Benchmark for Li2CuP (P63/mmc)

### Lattice constant a
| source | value | notes |
|---|---|---|
| DFT (r2SCAN) | 3.997 Å | calculated |
| DFT-PBEsol | 3.973 Å | calculated |
| expt. | 4.048 Å | 150 K, diffraction |

### Volume
| source | value | notes |
|---|---|---|
| optB88-vdW | 13.7 Å³/atom | calculated |
| DFT (LDA) | 12.54 Å³/atom | calculated |
| DFT-PBE | 13.57 Å³/atom | calculated |
| hybrid DFT (HSE06) | 13.51 Å³/atom | calculated |
| r2SCAN+rVV10 | 13.23 Å³/atom | calculated |
| HSEsol | 13.2 Å³/atom | calculated |
| PET-OMAD-S (machine-learned potential) | 13.12 Å³/atom | calculated |
| optB86b-vdW | 13.4 Å³/atom | calculated |
| rev-vdW-DF2 | 13.42 Å³/atom | calculated |
| DFT-PBEsol | 13.14 Å³/atom | calculated |
| DFT (r2SCAN) | 13.37 Å³/atom | calculated |
| expt. | 13.67 Å³/atom | 150 K, diffraction |

### Lattice constant c
| source | value | notes |
|---|---|---|
| DFT (r2SCAN) | 7.728 Å | calculated |
| DFT-PBEsol | 7.69 Å | calculated |
| expt. | 7.709 Å | 150 K, diffraction |